Compound & Space group & Case & Theory & Result & measured \\
\hline
NbLiN$_2$ & Pnma & - & hybrid DFT (HSE06) & calculated VBM–CBM gap 2.33 eV & - \\
Sr3MoN4 & C2/c & - & DFT (r2SCAN) & r2SCAN phonon thermal conductivity in the a direction at room temperature from Boltzmann transport theory 1.65 W/mK; lattice thermal cond. κ$_{latt}$ ∥ b (T = 300 K, r2SCAN, Boltzmann eq.) 1.63 W/mK; c-axis lattice thermal conductivity at room temperature from the Boltzmann transport equation with r2SCAN 2.09 W/mK; cutoff MFP giving half of the total lattice thermal conductivity at room temperature by the BTE with the r2SCAN meta-GGA 37.8 nm; isotropic average of the lattice thermal conductivity tensor at room temperature without isotopic disorder (phonon Boltzmann equation, r2SCAN meta-GGA) 1.78 W/mK; relative weight of four-phonon processes in the scattering of heat-conducting phonons at room temperature (r2SCAN Boltzmann transport) 8.0 % & - \\
MnCrB$_2$ & Amm2 & - & DFT (r2SCAN) & volume per atom 8.4 A^3/atom & - \\
Ruddlesden-Popper Sr2TiO4 & I4/mmm & - & hybrid DFT (HSE06) & magnetic moment 0.00 μB/atom & - \\
Pt5HgP & P4/mmm & (112) surface & DFT (r2SCAN) & surface energy 1.33 J/m² & - \\
NdPd4As2 & P42/mnm & - & DFT (r2SCAN) & mean interband contribution to Im ε between 800 and 2500 nm 36.7; average C$_{abs}$/V of a small sphere in water (λ = 700–1350 nm) 5.6 μm² per μm³; average C$_{abs}$/V of a small sphere in water (λ = 400–700 nm) 21.9 μm² per μm³ & - \\
Al$_3$CuAs$_2$Se$_2$ & P$\bar{4}$m2 & - & DD-r²SCANH with spin-orbit coupling & calculated VBM–CBM gap 2.14 eV & - \\
L-Mg$_2$NF & - & - & DFT (r2SCAN) & ρ$_{calc}$ 3.10 g/cm^3; energy above the convex hull of competing phases 4 meV atom⁻¹; atomization energy per atom 4.29 eV/atom & density = 3.07 g/cm³ (tetragonal, X-ray density, powder X-ray diffraction) \\
Be$_2$MgN$_2$ & P$\bar{3}$m1 & - & DFT (r2SCAN) & shear modulus G 182 GPa; Young modulus 418 GPa & - \\
InY$_4$Te$_3$ & Cmmm & - & r²SCAN+rVV10 & mean interband contribution to Im ε between 800 and 2500 nm 14.8; average C$_{abs}$/V of a small sphere in water (λ = 700–1350 nm) 10.0 μm² per μm³; average C$_{abs}$/V of a small sphere in water (λ = 400–700 nm) 20.3 μm² per μm³ & - \\
Ca3BN3 & P4/mmm & - & hybrid DFT (HSE06) & volume per atom 14.7 A^3/atom & volume = 14.78 Å³/atom (diffraction) \\
PbSnO3 & R-3 & (10-17) surface & r²SCAN+rVV10 & surface energy 0.17 J/m² & - \\
Mn$_2$O$_4$B & P2$_1$/c & - & Boltzmann equation in the hybrid HSE06 & wave-like tunneling fraction of κ$_L$ at room temperature from the Boltzmann transport equation with HSE06 13.44 %; mean relative phonon linewidth at room temperature (BTE, HSE06) 2.53 % & - \\
Mn$_2$BaO$_4$ & Pbcm & - & r²SCAN+U & ρ$_{calc}$ 5.55 g/cm^3; energy above the convex hull of competing phases 63 meV atom⁻¹ & - \\
GaCdAg$_6$ & P4/mmm & - & DFT (r2SCAN) & ΔE$_f$ -0.02 eV/atom & - \\
chalcopyrite zinc silicon arsenide & I$\bar{4}$2d & - & Boltzmann equation in the hybrid HSE06 & lattice thermal conductivity anisotropy ratio κ$_{max}$/κ$_{min}$ at room temperature (BTE, HSE06) 1.02; smallest principal value of the HSE06 BTE lattice thermal conductivity tensor at room temperature 20.76 W/mK; mode-averaged phonon linewidth normalized by frequency at room temperature with the HSE06 hybrid functional 0.5 %; average lattice thermal conductivity at room temperature from the Boltzmann transport equation (HSE06) 21.04 W/mK & thermal conductivity = 14 W/(m K) (300 K) \\